First-principles data

We ran PBEsol on SnCsBrCl2 (P4/mmm, no. 123) and found that its calculated band gap is 0.24 eV. Measurements on SnCsBrCl2 (alloy, Pm-3m) find a band gap of 2.42 eV (diffuse reflectance). We ran HSE06 on zinc-blende SiGe (F-43m, no. 216) (1/1 SL) and found that its calculated band gap is 1.19 eV. In experiments on Si0.5Ge0.5 (alloy, amorphous), the optical gap is 1.43 eV (film, hydrogenated a-Si,Ge:H, about 50 at.% Ge, magnetron sputtered, Tauc plot). We ran r²SCAN+rVV10 on HfNbCN (P3m1) and found that its calculated band gap is 0.00 eV. We ran PBEsol+SOC on Cu3TeSe (P4mm) (1 + 1 superlattice) and found that its calculated band gap is 0.00 eV. We ran SCAN on Fe3Mn3Ge2 (P-6m2, no. 187) and found that its calculated band gap is 0.00 eV. We ran HSEsol on ZrTiS4 (P-3m1) and found that its calculated band gap is 0.73 eV. When an isolated sheet of BiSbSe2Te (bilayer, 180° twist, Se on top of Sb) is calculated with LDA, the calculated band gap is 0.51 eV. When a sheet of GeBrI (two layers, turned 180°, I over Br) is calculated with PBE, the calculated band gap is 1.88 eV. We ran rSCAN on a sheet of Ga2SeS (two layers, parallel, S over Ga) and found that its calculated band gap is 2.08 eV. When Mo4NiPtAg2 (Pmm2) (1 + 1 superlattice) is calculated with PW91, the calculated band gap is 0.00 eV. When SnZrS4 (P3m1, no. 156) is calculated with PBE0, the calculated band gap is 2.43 eV. When YLaCF (R3m, no. 160) (1/1 SL) is calculated with optB88-vdW, the calculated band gap is 0.00 eV. When an isolated sheet of FeBr2 (parallel bilayer, Br-on-Br stacking) is calculated with PBEsol, the calculated band gap is 0.00 eV. We ran GW (G₀W₀@PBE) on W2S3Se (P3m1, no. 156) (remark: doubtful) and found that its calculated band gap is 1.28 eV. We ran LDA on a sheet of SnSSe (two layers, parallel, Se over Sn) and found that its calculated band gap is 0.52 eV. When SnZrS3Se (P3m1, no. 156) is calculated with GLLB-SC, the calculated band gap is 1.19 eV. We ran PBE on an isolated sheet of GeBi2Te4 (180°-twisted bilayer with Te directly above non-interfacial Te) and found that its calculated band gap is 0.76 eV. We ran HSE03 on WMoSe2S2 (P-6m2) (2 + 2 superlattice) and found that its calculated band gap is 0.86 eV. In the lab, WMoSe2S2 (alloy, P63/mmc) shows an optical gap of 1.74 eV (nanostructure, UV-Vis absorbance). When Hf2GeSiO8 (I-4) is calculated with PBE0@PBE, the calculated band gap is 7.32 eV. When an isolated sheet of BiSbSe3 (two stacked monolayers, same orientation, selenium above deeper-lying selenium) is calculated with HSE06, the calculated band gap is 0.69 eV. We ran HSE06@PBE on PdBrCl (P2/c, no. 13) (2/2 SL) and found that its calculated band gap is 1.79 eV. When AuNa2As (Cmcm, no. 63) is calculated with PBEsol, the calculated band gap is 0.32 eV. We ran PBE on SnAlZnNa6 (Cm, no. 8) (1/1 SL) and found that its calculated band gap is 0.00 eV. When an isolated sheet of BiSbTe3 (bilayer, parallel stacking, Te over Sb) is calculated with PBE+D3(BJ), the calculated band gap is 0.55 eV. We ran HSE06@PBE on Mo2S3Se (P3m1) and found that its calculated band gap is 1.17 eV. Experimentally, Mo2S3Se (alloy, P63/mmc) has an optical gap of 1.79 eV (1 layer, photoluminescence). When an isolated sheet of GaCBr (parallel bilayer, Br-on-Br stacking) is calculated with r²SCAN+D3(BJ), the calculated band gap is 0.00 eV. We ran PBEsol on AlGaAsSb (Pm) (2 + 2 superlattice) and found that its calculated band gap is 0.00 eV. We ran optB88-vdW on a sheet of InS and found that its calculated band gap is 1.64 eV. When beta-TeO3 is calculated with r²SCANh, the calculated band gap is 2.59 eV. Experimentally, it has a band gap of 3.25 eV (VF3-type rhombohedral (phase I, beta-TeO3), powder). When an isolated sheet of PtSe2 (two stacked monolayers, same orientation, selenium above deeper-lying selenium) is calculated with PBE+rVV10L, the calculated band gap is 0.20 eV. We ran mBJ on ZnHgSTe (P3m1, no. 156) and found that its calculated band gap is 0.70 eV. We ran PBE0@PBE on Sb4S2TeSeI4 (Pm, no. 6) (2/2 SL) and found that its calculated band gap is 2.28 eV.